Simulation summary

Stillinger-Weber (force field) run on CdTe [R3m] finished: volume = 34 Å³/atom; vs expt.: CdTe (F-43m): volume 34.01 Å³/atom (diffraction)
r2SCAN run on Sb1 Sc1 Se3 [P2_1/m, no. 11] finished: energy of formation = -1.1 eV/atom
PBEsol run on In2 Mn1 Zr6 [P-62m, no. 189] finished: volume = 21 Å³/atom
r2SCAN+rVV10 run on Au3 Si1 Sr2 [R-3m, no. 166] finished: volume = 22 Å³/atom
PBEsol run on Ge4 S3 Te1 [C2/m, no. 12] finished: shear modulus (Hill average) = 44.03 GPa, Young's modulus (Hill average) = 108.1 GPa, Poisson's ratio (Hill average) = 0.228, longitudinal speed of sound in a polycrystal = 4.914 km/s, transverse speed of sound in a polycrystal = 2.917 km/s, elastic Debye temperature = 350.6 K
SevenNet-0 (machine-learned potential) run on Na3 S2 Se2 V1 [Cmm2, no. 35] finished: volume = 42 Å³/atom
optB88-vdW run on Ba2ZrTiN4 [I-4] finished: energy of formation = -1.5 eV/atom
PBEsol run on C1 Cu1 La2 [Immm, no. 71], on the lattice of La2RuC finished: mean distance to the nearest neighbour = 2.242 Å, mean distance from the Cu site to its 2 nearest neighbours = 1.944 Å
HSE06+D3(BJ) run on TeS2 (tellurium disulfide) [C2, no. 5] finished: computed band gap = 1.7 eV
SG4 run on Cd1 Cl3 Fr1 [Pm-3m, no. 221], +0.75% shear strain between [110] and [001] finished: static permittivity = 12
HSE06 run on CuHf2Bi3 [P-4m2] (remark: without LO-TO splitting) finished: top optical phonon = 143 cm-1
r2SCAN run on Al1 Ir2 Mo1 [P4/mmm, no. 123] finished: elastic constant C13 = 204.2 GPa, elastic constant C33 = 435.3 GPa, elastic constant C44 = 201.1 GPa, Poisson's ratio (Hill average) = 0.252, longitudinal speed of sound in a polycrystal = 5.913 km/s, transverse speed of sound in a polycrystal = 3.405 km/s
HISS run on Co1 Cu2 Ir1 Ni4 [I4/mmm, no. 139] (remark: doubtful: it relaxed to a cell whose proportions differ from the given one's by over 8%) finished: density of states within about 0.4 eV of the Fermi level = 0.278 states/eV per atom, spin polarisation near the Fermi level = -20.10 %, largest spin moment on one atom = 2.512 μB
r2SCAN+D3(BJ) run on S3 Ta1 Te1 W1 [P3m1, no. 156], +3% uniaxial strain along [1-100] finished: mean transverse strain = -0.522 %
PBEsol run on silicon-III, at 4 GPa finished: longitudinal speed of sound in a polycrystal = 8.415 km/s, transverse speed of sound in a polycrystal = 4.817 km/s, elastic Debye temperature = 616.9 K; vs expt.: Si (Fd-3m) at ambient pressure: longitudinal speed of sound 8.43 km/s (approximate); Si (Ia-3) at ambient pressure: Debye temperature 517 K (polycrystal, calorimetric, low-temperature heat capacity); Si (cubic, Fd-3m) at ambient pressure: transverse speed of sound 5.344 km/s (0 K)
r2SCAN run on Ca1 O6 Sb2 Sn1 [R3, no. 146] (remark: doubtful) finished: lowest optical phonon at the zone centre (negative if imaginary) = 35.97 cm⁻¹, mean electronic relative permittivity = 3.765, long-wavelength refractive index (mean over directions) = 1.940, birefringence (extraordinary less ordinary index) = -0.059
PBEsol run on As4 Ir4 Se1 Te3 [R3, no. 146] finished: longitudinal speed of sound in a polycrystal = 5.123 km/s, transverse speed of sound in a polycrystal = 2.963 km/s, elastic Debye temperature = 366.5 K
r2SCAN run on B5 N3 Sb2 [Imm2, no. 44] finished: energy of formation = 0.0 eV/atom
LDA run on Ni1 Sr1 Zn2 [R3m, no. 160], on the lattice of SrNiCu2 finished: density of states within about 0.2 eV of the Fermi level = 0.532 states/eV per atom, mean Fermi velocity = 5.608 10⁵ m/s
PBEsol run on Al1 Fe1 Mn1 Pt1 [F-43m, no. 216] finished: elastic Debye temperature = 400.4 K
PBEsol run on Hf1 La1 Nb1 O6 [P-31c, no. 163] finished: lowest optical phonon at the zone centre (negative if imaginary) = 65.32 cm⁻¹, mean electronic relative permittivity = 4.723, long-wavelength refractive index (mean over directions) = 2.173, birefringence (extraordinary less ordinary index) = -0.199
LAK run on K2TeO4 [I4/mmm] finished: hole mass (harmonic mean over directions) = 2.203 m_e
PBEsol run on MoNi2Cu [P4/mmm], on the lattice of MoPt2Cu finished: resistivity from phonons at 300 K (in the basal plane) = 19.46 μΩ cm, resistivity from phonons at 300 K (along c) = 19.18 μΩ cm, electron-phonon coupling constant λ = 0.358, electrons' mean free path at 300 K = 5.793 nm
PBEsol run on Ni1 Pt2 Zr1 [P4/mmm, no. 123] finished: bulk modulus = 230 GPa
PBEsol run on As1 Cs1 Zn1 [C2/m, no. 12] (remark: without LO-TO splitting) finished: top optical phonon = 267 cm-1
r2SCAN+D3(BJ) run on Bi1 Sb3 Te6 [Cm, no. 8] finished: mean distance from Bi to its 6 nearest neighbours = 3.147 Å, mean distance from Sb to its 6 nearest neighbours = 3.098 Å
PET-OMat-S (machine-learned potential) run on GeSb2Se2Te2 [R-3m], +1% biaxial strain in the (10-10) plane finished: energy relative to the unstrained cell = 1.267 meV/atom, mean in-plane stress, positive in tension = 0.724 GPa
HSE06 run on Al1 Ga1 In3 Sb5 [Cm, no. 8] finished: mean electron mass = 0.04 m_e
r2SCAN run on Cd1 Cs1 F6 Y1 [P312, no. 149] finished: static permittivity = 6
SCAN run on ZrGe (zirconium monogermanide) [Cmcm, no. 63], -1.5% biaxial strain in the (001) plane finished: density of states within about 0.2 eV of the Fermi level = 0.307 states/eV per atom, mean Fermi velocity = 4.599 10⁵ m/s, energy relative to the unstrained cell = 6.241 meV/atom, mean in-plane stress, positive in tension = -3.630 GPa
PBEsol run on Co2 Cu1 Hf1 [P4/mmm, no. 123] finished: net moment = 0.2 μB/atom
PBEsol run on C3 Ti1 Zr2 [I4/mmm, no. 139] (remark: doubtful) finished: Drude plasma energy (along c) = 2.970 eV